First-principles data

HSE06 hybrid DFT run on HfMn5O6 [P-6] (remark: not the ground state) finished: enthalpy of formation = -1.9 eV atom⁻¹
BEEF-vdW run on rhombohedral BaCN2, substitutional calcium on the barium site, 1 in 12 (remark: doubtful: it includes the strain energy of another functional's geometry) finished: substitution energy E_sub = 0.1 eV
HSE06 hybrid DFT run on Cu2HfP2 [P-3m1] (remark: doubtful: it includes the strain energy of another functional's geometry) finished: enthalpy of formation = -0.7 eV atom⁻¹
rVV10+SOC run on CaRhAl5 [P4/mmm], Zr substituting for Ca, 1 in 4 (remark: doubtful: it includes the strain energy of another functional's geometry) finished: substitution energy E_sub = -1.3 eV
OFR2 run on Mg2MnGaN4 [Pmn2_1] finished: max. atomic spin moment m_s = 1.695 Bohr magnetons
DFT (PBEsol) run on (1 1 0)-oriented Ag2SnTe3 surface [Cmc2_1], 20.2 Å film finished: EA = 4.6 eV
vdW-DF2 run on ordered Sr0.5Ca0.5CuCl4 [I422] finished: net magnetic moment μ = 0.2 μB/atom
WC run on (11-20)-oriented ordered Hg0.2Zn0.8Se0.2Te0.8 surface [R3m], 8.6 Å film finished: EA = 3.7 eV
HSE06 hybrid DFT run on RbNdS2 [R-3m], (11-20) surface, 4.1 Å film finished: E_vac − E_VBM = 5.4 eV
HSE06 hybrid DFT run on MgSc2Ir [Fm-3m], (110) surface, 9.4 Å film (remark: doubtful: it includes the strain energy of another functional's geometry) finished: surface formation energy = 1.4 J/m2
HISS run on (0001)-oriented Al surface [R-3m], 14.0 Å film (remark: doubtful: it includes the strain energy of another functional's geometry) finished: surface formation energy = 0.9 J/m2; vs experiment: Al (fcc, Fm-3m): mean surface energy = 1.14 J/m²
PET-OMat-S (machine-learned potential) run on Pt5Cu3 [R-3m] finished: stiffness matrix element C44 = 56.65 GPa, ν (Hill average) = 0.349, longitudinal sound velocity v_l (polycrystalline) = 4.321 km/s, transverse sound velocity v_t of the polycrystalline aggregate = 2.079 km/s, Debye temperature derived from elastic moduli = 286.2 K
SevenNet-0 (machine-learned potential) run on Cu5Si2S7 [C2], neutral nitrogen interstitial defect, 28-atom cell, from the pure elements finished: formation energy E_f = 1.5 eV
DFT (PBEsol) run on NbW4Mo [P3m1] finished: frequency of the lowest Γ-point optical mode (negative values denote imaginary frequencies) = 153.5 cm⁻¹
r2SCAN meta-GGA run on 4H-Ag [P6_3/mmc], substitutional iridium atom (site 2 of 2), 1 in 36 (remark: doubtful: the k-mesh, or the interpolation on it, may be too coarse) finished: density of electronic states g(E) within roughly 0.4 eV on either side of the Fermi level = 0.306 states/eV per atom
HSE06 hybrid DFT run on Rh5In6 [Immm] finished: calculated band gap = 0.0 eV
WC run on WRh, (110) film, about 8 Å thick ({100} on the underlying cubic axes) finished: density of electronic states g(E) within roughly 0.2 eV on either side of the Fermi level = 0.983 states/eV per atom
HSE06 hybrid DFT run on V5S4 [I4/m], (101) surface, 11.8 Å film (remark: doubtful: it includes the strain energy of another functional's geometry) finished: surface formation energy = 1.6 J/m2
DFT (PBEsol) run on IrCuAl2 [Cmme], neutral aluminum vacancy defect (14-fold site), 32-atom cell finished: density of electronic states g(E) within roughly 0.4 eV on either side of the Fermi level = 0.227 states/eV per atom
DFT (PBEsol) run on ordered CdSe0.2Te0.8 [I-4m2], substitutional arsenic on the tellurium site (site 2 of 2), 1 in 12 (remark: doubtful: it relaxed to a cell whose proportions differ from the given one's by over 8%) finished: calculated maximum bandgap in the neighbourhood of the Fermi energy = 0.473 eV, calculated gap between the highest occupied and lowest unoccupied levels = 0.000 eV; vs experiment: undoped CdSe0.2Te0.8 (alloy, F-43m): band gap = 1.43 eV (photoluminescence)
DFT (PBEsol) run on Ti3W2Zn [P4/mmm] finished: enthalpy of formation = -0.1 eV atom⁻¹
r2SCAN meta-GGA run on (1 1 0)-oriented TaW5Mo4 surface [P4/mmm], 4.5 Å film finished: mean nearest-neighbour distance = 2.570 angstrom, distance between the top and bottom atomic planes of the slab = 2.255 angstrom, minimum atomic pair distance r_min = 2.553 angstrom
DFT (PBEsol) run on Al3N2P [Cmc2_1] finished: enthalpy of formation = -1.1 eV atom⁻¹
SevenNet-0 (machine-learned potential) run on (1 0 0)-oriented NiAgCu5 surface [I4mm], 3.9 Å film finished: surface formation energy = 1.5 J/m2
r2SCAN meta-GGA run on (0001)-oriented Fe6Ga surface [R-3m], 17.1 Å film finished: density of electronic states g(E) within roughly 0.2 eV on either side of the Fermi level = 0.509 states/eV per atom, max. atomic spin moment m_s = 3.216 Bohr magnetons
HSE06 hybrid DFT run on Mg15Sb [P-6m2], neutral magnesium vacancy defect (site 5 of 5), 48-atom cell, Sb-rich (remark: doubtful: it includes the strain energy of another functional's geometry) finished: formation energy E_f = 0.7 eV
DD-PBE0 run on Mg3CdSn2O8 [Imm2] finished: calculated maximum bandgap in the neighbourhood of the Fermi energy = 4.723 eV, calculated gap between the highest occupied and lowest unoccupied levels = 4.723 eV
r2SCAN meta-GGA run on Ga7P2As3Sb2 [R3m], N substituting for P (site 1 of 2), 12.5% N finished: a = 4.039 angstrom, lattice parameter c = 69.29 angstrom, average nearest-neighbor distance at the 4-coordinate dopant site = 2.127 angstrom, ΔV/V (per-atom volumes) = -1.658 %
r2SCAN meta-GGA run on (0 0 1)-oriented CaIn2Ir4Sn4 surface [I-42m], 4.8 Å film finished: mean nearest-neighbour distance = 2.695 angstrom, distance between the top and bottom atomic planes of the slab = 4.006 angstrom, minimum atomic pair distance r_min = 2.640 angstrom
PBEsol+DMFT run on CrBO4 [I-4] finished: maximum long-time d-shell magnetic moment in the paramagnetic phase = 0.941 Bohr magnetons, largest instantaneous d-shell moment m_inst = 1.786 Bohr magnetons, QP mass enhancement = 2.799
HISS run on ordered NbMoS1.5Se2.5 [Cm], ultrathin sheet, 2 layers finished: calculated minimum direct energy gap = 0.467 eV
HSE06 hybrid DFT run on (1 0 0)-oriented Mg2MnSe3 surface [Imm2], 4.2 Å film (remark: not the ground state) finished: EA = 3.2 eV